Formula & Symmetry & Case & Theory & Calculated band gap [eV] & measured \\
\hline
pyrite-type SnO₂ & #205 & [110], [001] shear strain component = +2.25% & HISS & 4.06 & unstrained SnO2 (P42/mnm): band gap 3.6 eV (300 K, optical) \\
SrH2SeS & P3m1 & - & CAM-B3LYP & 7.04 & - \\